Cs2NaCoF6 (R-3m) / r2SCAN+rVV10 / volume: 16.5 Å³/atom
FeLu$_{2}$CaO$_{6}$ (R-3, #148) / DFT-PBEsol / largest local magnetic moment (spin contribution): 1.726 μB
Nb$_{3}$HfO$_{8}$ (Immm, #71) / MACE-MPA-0 (machine-learned potential) / G$_{H}$: 75.31 GPa / VRH-averaged elastic modulus E: 203.2 GPa
HfSnSe4 (P-3m1) / MACE-MPA-0 (machine-learned potential) (remark: doubtful: it includes the strain energy of another functional's geometry) / E$_{f}$: -0.82 eV atom⁻¹
Fe$_{7}$Mn (P2/m, #10) / DFT-PBE / magnetization M: 2.01 μ_B/atom
AlGaNP (P3m1, #156), +0.8% (0001) biaxial strain / DFT-PBE / strain component in the direction normal to (0001): -0.353 %
CoSb$_{6}$Te$_{2}$ (P-62m, #189) / DFT (LDA) / length of lattice vector a: 8.233 Å / c-axis lattice parameter: 3.846 Å / density ρ: 7.683 g/cm^3 / mean nearest-neighbor separation: 2.866 Å / minimum distance from Te to its nearest neighbors: 3.277 Å / first-shell Te bond distance (max.): 3.311 Å
ordered Ga$_{0.4}$Al$_{0.6}$N (R3m, #160), +1.5% shear deformation between [11-20] and [1-100] / DFT-PBEsol / conduction-band effective mass: 0.24 m₀
Cd$_{4}$SrBaSi$_{4}$ (Cm, #8), +2% (001) biaxial strain / DFT-PBEsol (remark: doubtful) / N(E) within ~0.2 eV of E$_{F}$: 0.324 states/eV per atom
Bi$_{2}$O$_{2}$S (R3m, #160) / rev-vdW-DF2 / calculated lowest direct band-gap energy E$_{dir}$: 1.553 eV
Si$_{2}$GeO$_{6}$ (C222, #21), +1% (001) biaxial strain / PET-OMAD-S+D3(BJ) (machine-learned potential) / strain energy: 0.993 meV per atom / average in-plane stress (tensile positive): 1.093 GPa
Mn$_{3}$TeO$_{6}$ (R-3, #148) / CHGNet 0.3.0 (machine-learned potential) (remark: not the ground state) / volume: 12.6 Å³/atom; vs experimental value: volume = 12.11 Å³/atom (293 K, diffraction)
ordered Ga$_{0.5}$Al$_{0.5}$N (P3m1, #156), +3% (0001) biaxial strain / DFT-PBE / length of lattice vector a: 3.268 Å / c-axis lattice parameter: 15.18 Å / density ρ: 4.426 g/cm^3 / mean nearest-neighbor separation: 1.946 Å / minimum distance from Al to its nearest neighbors: 1.909 Å / first-shell Al bond distance (max.): 1.964 Å
Hg$_{2}$Cd$_{4}$SSe$_{5}$ (P3m1, #156), +1.6% (11-20) biaxial strain / PBE+D3 / volume: 29.0 Å³/atom
Al$_{2}$GaB$_{2}$As$_{5}$ (Imm2, #44) / DFT (LDA) / hole effective mass (harmonic mean over directions): 0.236 m₀
Td-IrTaTe$_{4}$, -2% (001) biaxial strain / PBE+D3(BJ) / strain energy: 9.678 meV per atom / average in-plane stress (tensile positive): -3.009 GPa
SrSc2ZrO6 (R32) / DFT-PBEsol / E$_{f}$: -3.33 eV atom⁻¹
ordered In$_{0.25}$Ga$_{0.75}$Se (P3m1, #156) / PBE0 / calculated lowest direct band-gap energy E$_{dir}$: 2.052 eV
rock-salt ZnTe (Fm-3m, #225) / DFT-PBE / volume: 23.8 Å³/atom; vs experimental value: ZnTe (F-43m): volume = 28.08 Å³/atom (diffraction)
LuGa2AlO6 (Cm), -3% biaxial strain in the (001) plane / HSE06@PBE / calculated lowest direct band-gap energy E$_{dir}$: 5.161 eV
NbHfCN (P-6m2, #187) / PET-OMAD-S (machine-learned potential) / volume: 13.3 Å³/atom
Co$_{2}$BeGe (Fm-3m, #225) / DFT-PBE (remark: doubtful: it includes the strain energy of another functional's geometry) / E$_{f}$: -0.23 eV atom⁻¹
PtIr (Cmmm, #65) / WC / calculated band gap: 0.00 eV
ordered Ga$_{0.25}$Al$_{0.75}$N (Cm, #8), -1.5% (001) biaxial strain / DFT-PBEsol / first-shell Al bond distance (max.): 1.900 Å / strain component in the direction normal to (001): 1.062 %
Y2Pb2O7 (Fd-3m) / DFT-r2SCAN / density ρ: 7.646 g/cm^3 / mean nearest-neighbor separation: 2.276 Å / length of lattice vector a: 10.70 Å / mean distance d$_{avg}$ of the 6 nearest atoms from the Y site: 2.261 Å
zinc-blende HgSe (F-43m, #216), (001) in-plane biaxial strain of +2.4%, no out-of-plane cell relaxation / DFT-r2SCAN / strain energy: 10.27 meV per atom / average in-plane stress (tensile positive): 2.226 GPa
InAl$_{5}$N$_{6}$ (P31m, #157), +1.5% (0001) biaxial strain / DFT-PBE / lowest zone-centre optic mode frequency (negative when imaginary): 169.0 cm-1
SnGeS$_{3}$Se (Ima2, #46), (001) in-plane biaxial strain of +3%, no out-of-plane cell relaxation / DFT-PBEsol / calculated band gap: 0.00 eV
CuSe (P4$_{2}$/mmc, #131) / DFT-PBEsol / density ρ: 5.790 g/cm^3 / mean nearest-neighbor separation: 2.389 Å / length of lattice vector a: 3.622 Å / c-axis lattice parameter: 6.229 Å / mean distance d$_{avg}$ of the 4 nearest atoms from the Se site: 2.389 Å; vs experimental value: CuSe (klockmannite, P63/mmc): density = 6.122 g/cm³ (298 K, X-ray density)
NiAg (R-3m) / EAM (force field) / G$_{H}$: 37.02 GPa / VRH-averaged elastic modulus E: 101.2 GPa / relative energy vs. the P4/mmm polymorph: 11.53 meV per atom / VRH Poisson's ratio: 0.367 / polycrystalline P-wave velocity: 4.309 km s⁻¹ / polycrystalline shear wave velocity: 1.974 km s⁻¹
NiMnCoFe$_{3}$ (P4mm, #99) / MACE-MPA-0 (machine-learned potential) / E$_{f}$: 0.03 eV atom⁻¹
AgMo (P4/mmm, #123) / AM05 / lowest zone-centre optic mode frequency (negative when imaginary): 135.6 cm-1